Computed values

According to rVV10, 2H-TaSe2 (space group P6_3/mmc, #194) (+1.2% uniaxial strain along [1-100]) has a volume per atom of 23.2 Å³/atom. Measurements on unstrained TaSe2 (P63/mmc) find a volume of 21.58 Å³/atom (diffraction).
According to r2SCAN, CuUSb (space group P6_3/mmc, #194) (remark: doubtful: this method may have relaxed the cell to another structure than the given one; without LO-TO splitting) has a highest-frequency Γ mode without LO–TO splitting of 135 cm-1.